Formula & Space group & System & Functional & Mean atomic volume [Å³ per atom] & experiment \\
\hline
Ti3SiN & Cmcm & - & revTPSS & 12.9 & - \\
LaSBr & Pbca & - & r2SCAN & 29.8 & - \\
Cr$_{3}$RhN & Pm$\bar{3}$m & - & PBEsol & 10.8 & - \\
Cs$_{4}$AuCl$_{3}$ & P4/mmm & - & r2SCAN+rVV10 & 34.8 & - \\
Ni3Si2O5(OH)4 & P31m & - & r2SCAN+U+rVV10 & 9.7 & - \\
Hf3TcIn2 & P4/mmm & - & r2SCAN & 20.3 & - \\
Sc$_{2}$GeN & P6$_{3}$/mmc & - & r2SCAN & 15.3 & - \\
Nb3Cr3N & Fd-3m & - & r2SCAN+rVV10 & 13.3 & - \\
Sc5Si4 & P41212 & - & r2SCAN & 18.9 & - \\
LaHo$_{2}$Si$_{4}$ & Immm & - & r2SCAN & 21.3 & - \\
ScCu$_{2}$ & I4/mmm & - & PBEsol & 14.5 & - \\
Sr$_{11}$CaCo$_{6}$Si$_{12}$O$_{42}$ & P1 & - & r2SCAN+U & 13.8 & - \\
BaAu$_{2}$Bi$_{2}$ & P2$_{1}$/m & - & r2SCAN+rVV10 & 28.4 & - \\
Hf$_{24}$C$_{8}$P$_{8}$H & Pmm2 & spin-paired calculation & r2SCAN & 15.5 & - \\
Ba$_{6}$CeO$_{8}$ & Fm$\bar{3}$m & - & r2SCAN+rVV10 & 21.4 & - \\
KAgSe & P4/nmm & - & r2SCAN+rVV10 & 25.4 & volume = 25.84 Å³/atom (diffraction) \\
Fe$_{3}$NiSi & R3m & - & r2SCAN & 11.2 & - \\
LuNi$_{5}$Sn & Pnma & - & r2SCAN+rVV10 & 13.5 & - \\
HfZrOs$_{2}$ & Fm$\bar{3}$m & - & r2SCAN & 17.3 & - \\
La$_{4}$Se$_{7}$S & P1 & - & r2SCAN+rVV10 & 25.6 & - \\
Ba24AuMo7O48 & P-1 & - & r2SCAN & 16.2 & - \\
CoNi$_{7}$ & Fm$\bar{3}$m & - & r2SCAN & 10.6 & - \\
Fe13Pt3 & Amm2 & - & r2SCAN & 12.7 & - \\
CaLaSn$_{2}$ & Pmmn & - & r2SCAN & 31.4 & - \\
Ni$_{3}$Ir$_{7}$ & C2/m & - & r2SCAN & 13.3 & - \\
AgAu$_{5}$ & C2/m & - & r2SCAN & 17.5 & - \\
(SeBrF$_{5}$)(SeF$_{6}$)$_{11}$ & P1 & - & optB86b-vdW & 14.4 & - \\
La$_{3}$Cu$_{4}$Sb$_{4}$ & Immm & - & r2SCAN & 23.9 & - \\
α-copper gallium oxide & - & - & r2SCAN+rVV10 & 10.8 & volume = 11.32 Å³/atom (diffraction) \\
Y$_{5}$CuS$_{4}$ & C2/m & - & r2SCAN & 21.6 & - \\
Mg$_{4}$CdSe$_{5}$ & Cmc2$_{1}$ & - & r2SCAN+rVV10 & 26.4 & - \\
Y2IrGa3 & Cm & - & r2SCAN+rVV10 & 19.5 & - \\